formula & space group & case & theory & remark & result & measured \\
\hline
AuF5Sr & #2 & at the lattice parameters of CaAuF5 & HSE & - & theoretical smallest direct gap 4.403 eV & - \\
Sb3ScSe3Te3 & #6 & - & r2SCAN+rVV10+SOC & - & theoretical smallest direct gap 0.602 eV & - \\
Ag3FO4S & #215 & ε_[110] = -1%, uniaxial & HSE & - & theoretical smallest direct gap 3.768 eV; energy relative to the unstrained cell 0.093 meV/atom; uniaxial stress, positive in tension -0.214 GPa & - \\
Al2In3P4Sb & #160 & - & HSE03 & doubtful: the gap is so narrow that the bands may be crossed or inverted & theoretical smallest direct gap 0.126 eV & - \\
BaHgSe2 & #38 & ε_[100] = +2%, uniaxial & GGA-PBEsol & - & theoretical smallest direct gap 1.138 eV & unstrained BaHgSe2 (Pmc21): band gap 1.56 eV (optical diffuse reflectance spectroscopy) \\
KO3P & #160 & - & GGA-PBEsol & - & theoretical smallest direct gap 3.290 eV & - \\
HgMgO2 & #166 & under 8 GPa pressure & HSE & - & theoretical smallest direct gap 3.556 eV & - \\
AlInSrTe4 & #125 & at the lattice parameters of BaInAlTe4 & r2SCANh+SOC & - & theoretical smallest direct gap 1.657 eV & - \\